Simulation summary

| crystal | space group | measured | method | volume per atom [Å3/atom] |
|---|---|---|---|---|
| Ti3SnN | Cmcm | - | MACE-MPA-0 (machine-learned potential) | 15 |
| Pd2CuIn2 | I4/mmm | - | PBEsol | 16 |
| imiterite (Ag2HgS2) | - | volume = 20.34 Å³/atom (diffraction) | PET-OMAD-S (machine-learned potential) | 20 |
| titanium phosphide (TiP) | I41md | - | r²SCAN | 16 |